Simulation summary

Calculations on InGa5As6 in Cm with HSE06+D3(BJ) (remark: doubtful: the result may owe much to the strain of another method's geometry) yield a calculated smallest direct gap of 0.738 eV.

With r2SCAN+D3(BJ), we obtain for a sheet of ScAgP2S6 in P-31c (2 layers thick) a CBM effective mass of 2.91 m_e.

Calculations on a sheet of PbSe with HSE06@PBE yield a calculated Eg of 1.69 eV.

Calculations on PbSn4Se5 (110) in I4/mmm (thickness t = 9.0 Å) with GGA-PBE yield an electron affinity of 3.80 eV.

With r²SCAN, we obtain for the (100) surface of RuCoSi2 in P21 (9.2 Å film) a total magnetic moment per atom of 0.08 Bohr magnetons per atom.

With r²SCAN, we obtain for TaNbC2 in P4/mmm an average volume per atom of 11.2 Å³/atom.

Calculations on TiNiSi4 (101) in P4/mmm (thickness t = 6.3 Å) with GGA-PBEsol yield a work function of 4.93 eV.

With PBE+D3(BJ), we obtain for Ga4Te2SeS in P3m1 a cell parameter a of 3.894 Å and a cell parameter along the c axis of 16.11 Å.

Calculations on Mg2Si in Fm-3m with RPBE (remark: doubtful: it includes the strain energy of another functional's geometry) yield a ΔHf of -0.15 eV per atom. Experimentally, it has a formation enthalpy of -67 kJ/mol.

Calculations on neutral antisite Ni on the Hf sublattice (NiHf) in HfNi4As2 in P42/mnm (vs. pure elements, 28 atoms/cell) with MACE-MPA-0 (machine-learned potential) yield an E_f of 2.34 eV.

Calculations on a sheet of In2SeS in R3m (2 layers) with DFT-LDA yield an electron affinity of 4.81 eV.

With GGA-PBEsol, we obtain for F on the O site (FO) (site 3 of 4) in Zn4GeSiO8 in P3m1 (1 out of 16) a cell parameter a of 6.031 Å, a cell parameter along the c axis of 5.031 Å, a mean shortest interatomic distance from the doping site of 1.674 Å and a volumetric strain based on volume per atom of 3.439 %.

Calculations on Ba2SnO4 in I4/mmm with WC yield a calculated smallest direct gap of 2.693 eV.

With PBE+D3(BJ), we obtain for a sheet of β-InSe (3 layers thick) an electron affinity of 4.69 eV. In the lab, InSe (layered, R3m) shows an electron affinity of 4.45 eV (few layers).

With GGA-PBE, we obtain for neutral antisite As on the Mn sublattice (AsMn) in NaMnAs in P4/nmm (vs. pure elements, 24 atoms/cell) an E_f of 1.70 eV.

Calculations on neutral antisite P on the As sublattice (PAs) in In2PAs in P-4m2 (periodic cell with 32 atoms) with GGA-PBEsol yield an average outward displacement of the defect's nearest neighbors of -0.064 Å and a maximum displacement of a host atom from its unrelaxed position of 0.064 Å.

Calculations on Mg3Hg3Se5S in Cm with GGA-PBE yield an average volume per atom of 28.1 Å³/atom.

Calculations on a sheet of bulk Janus 3R-MoSSe (1 monolayer) with DFT-LDA yield a ΔHf of -0.87 eV per atom.

Calculations on CaNiZnP2 (100) in I-4m2 (thickness t = 3.9 Å) with GGA-PBEsol yield an E_surf of 0.90 J/m².

Calculations on S on the Cl site (SCl) (site 4 of 4) in HfTiCl8 in P2 (1 out of 24) with SevenNet-l3i5+D3(BJ) (machine-learned potential) yield a substitution energy of 1.76 eV.

With GGA-PBE, we obtain for Sr2N in R-3m (remark: doubtful: it includes the strain energy of another functional's geometry) a ΔHf of -0.54 eV per atom.

Calculations on the (11-20) surface of InVC2 in R3m (10.2 Å film) with rSCAN yield a calculated Eg of 0.42 eV.

With GGA-PBEsol, we obtain for rocksalt InN (110) in Fm-3m (thickness t = 6.6 Å) a work function of 4.58 eV.

With r²SCAN, we obtain for NbSi2C3 (11-20) in P3m1 (thickness t = 9.4 Å) a density of states within about 0.2 eV of the Fermi energy of 0.184 states/eV per atom.